Calculated properties

compound & space group & case & functional & remark & result & measured \\
\hline
NiAuIn$_{4}$ & P4/mmm, tetragonal & - & DFT (r2SCAN) & - & density of states N(E) averaged over approximately E$_{F}$ ± 0.2 eV 0.346 states/eV per atom & - \\
MgGeP2 & I-42d & at 4.5 GPa & PET-MAD-S 1.6 (machine-learned potential) & - & atomic volume 20.9 Å^3/atom & - \\
NaAlW$_{2}$O$_{8}$ & P-3m1, trigonal & - & AM05 & - & calculated E$_{g}$ (direct) 4.544 eV & - \\
51R-SiC & R3m & +1.2% uniaxial strain along [0001] & Tersoff (force field) & - & E(ε) − E(0) 2.482 meV atom⁻¹; axial stress under uniaxial loading (tensile positive) 6.528 GPa & - \\
Ti$_{3}$Pt$_{4}$ & I4/mmm, tetragonal & - & DFT (r2SCAN) & - & D$_{calc}$ 13.73 g/cm3; average nearest-neighbor distance ⟨d$_{NN}$⟩ 2.634 Å; cell parameter a 3.350 Å; average distance from the Pt site to its first coordination shell 2.874 Å & - \\
bcc Al & - & external pressure of 2.5 GPa & DFT (r2SCAN) & - & atomic volume 15.7 Å^3/atom & Al (Fm-3m) at ambient pressure: volume = 16.60 Å³/atom (diffraction) \\
SnBr$_{2}$I$_{2}$ & C2/c, monoclinic & - & HSE06+D3(BJ) & - & calculated E$_{g}$ (direct) 3.121 eV & - \\
LaPd$_{4}$Al$_{3}$ & R-3m, rhombohedral & - & DFT (r2SCAN) & - & formation energy per atom -0.91 eV/atom & - \\
ZrMoSi & Pnma, orthorhombic & +1% equibiaxial strain in (100) & DFT (r2SCAN) & - & density of states N(E) averaged over approximately E$_{F}$ ± 0.4 eV 0.441 states/eV per atom; E(ε) − E(0) 3.197 meV atom⁻¹; mean in-plane stress σ$_{∥}$ (positive = tensile) 3.085 GPa & - \\
2H-ZnSe & - & - & DFT-PBEsol & - & calculated E$_{g}$ (direct) 1.283 eV & band gap = 2.8 eV (wurtzite, 300 K, direct) \\
Ca$_{3}$Mg$_{2}$Cu$_{2}$P$_{4}$ & P-3m1, trigonal & - & DFT-PBEsol & - & extinction coefficient k at 193 nm 2.247 & - \\
Ba$_{2}$SeH$_{2}$ & I4/mmm, tetragonal & - & hybrid DFT (HSE06) & doubtful & hole effective mass m$_{h}$* harmonically averaged over directions 2.885 m_0 & - \\
Al$_{2}$PAs & P-4m2, tetragonal & - & DFT-PBEsol & without LO-TO splitting & highest phonon wavenumber at q = 0 (without LO–TO splitting) 437 1/cm & - \\
Ag2HgSiS4 & Pmn21 & -1.5% biaxial strain in the (001) plane & DFT (r2SCAN) & - & median ħω of optical transitions 5.584 eV; E(ε) − E(0) 2.711 meV atom⁻¹; mean in-plane stress σ$_{∥}$ (positive = tensile) -1.230 GPa & - \\
TlC4O2F2 & P-1 & +1.5% uniaxial strain along [010] & rSCAN & - & calculated E$_{g}$ (direct) 3.281 eV & - \\
Mg$_{2}$CdZn$_{2}$Se$_{5}$ & I-4m2, tetragonal & ε_[100] = +3.6%, uniaxial & DFT (r2SCAN) & - & atomic volume 25.6 Å^3/atom & - \\
CH$_{8}$N$_{4}$O$_{4}$Te & P-1, triclinic & -1% equibiaxial strain in (100) & RS-DDH & - & calculated E$_{g}$ 6.09 eV & - \\
BaF$_{2}$ & P4/nmm, tetragonal & ε_[110] = -0.5%, uniaxial & DFT-PBEsol & - & atomic volume 17.6 Å^3/atom & unstrained BaF2 (Fm-3m): volume = 19.86 Å³/atom (diffraction) \\
SnGe3O8 & C2/m & - & rigid-ion Morse (force field) & - & atomic volume 10.0 Å^3/atom & - \\
Cu$_{2}$CdHfSe$_{2}$Te$_{2}$ & Fmm2, orthorhombic & - & DFT (r2SCAN) & doubtful & hole effective mass m$_{h}$* harmonically averaged over directions 0.621 m_0 & - \\
Ga$_{2}$STe$_{2}$ & Imm2, orthorhombic & -1.5% equibiaxial strain in (100) & TASK & - & hole effective mass m$_{h}$* harmonically averaged over directions 0.368 m_0 & - \\
CdO & Fm-3m, cubic & ε_[001] = -1.5%, uniaxial & hybrid DFT (HSE06) & - & calculated E$_{g}$ 0.82 eV & CdO (Fm-3m): optical gap = 2.3 eV (undoped) \\
Nb$_{3}$Ta$_{2}$Mo$_{4}$ & P-3m1, trigonal & - & optB86b-vdW & doubtful & density of states N(E) averaged over approximately E$_{F}$ ± 0.2 eV 0.669 states/eV per atom & - \\
CuAl2-type Cr$_{2}$B & - & external pressure of 4.5 GPa & DFT (r2SCAN) & - & density of states N(E) averaged over approximately E$_{F}$ ± 0.2 eV 0.735 states/eV per atom & - \\
MgZrPd$_{2}$ & Cmmm, orthorhombic & - & PET-OMAD-S (machine-learned potential) & - & atomic volume 17.1 Å^3/atom & - \\
Pb$_{2}$ZrSnO$_{6}$ & Pmm2, orthorhombic & -1% equibiaxial strain in (001) & DD-RSH-CAM & doubtful: the k-points may have missed a band edge, or a crossing of bands & calculated E$_{g}$ 4.64 eV & - \\
Zr$_{5}$VC$_{6}$ & C2/m, monoclinic & - & MS-PBEl & - & calculated E$_{g}$ 0.00 eV & - \\
Ta$_{4}$Mo$_{3}$ & C2/m, monoclinic & (001) in-plane biaxial strain of +1%, no out-of-plane cell relaxation & MACE-MPA-0 (machine-learned potential) & - & E(ε) − E(0) 6.067 meV atom⁻¹; mean in-plane stress σ$_{∥}$ (positive = tensile) 5.533 GPa & - \\
V$_{2}$CrGaO$_{6}$ & R3, rhombohedral & - & mBEEF & - & density of states N(E) averaged over approximately E$_{F}$ ± 0.2 eV 0.214 states/eV per atom; spin polarisation in the vicinity of the Fermi level 100 %; highest spin moment of any atom 2.727 Bohr magnetons & - \\
UPt$_{4}$B & P6/mmm, hexagonal & - & DFT-PBEsol & - & atomic volume 15.8 Å^3/atom & - \\
Hf$_{3}$NbAl$_{12}$ & Im-3m, cubic & - & hybrid DFT (HSE06) & - & calculated E$_{g}$ 0.00 eV & - \\
Sr$_{2}$AlNbO$_{6}$ & P4/mmm, tetragonal & - & HLE17 & doubtful & effective mass of electrons 0.47 m_0 & - \\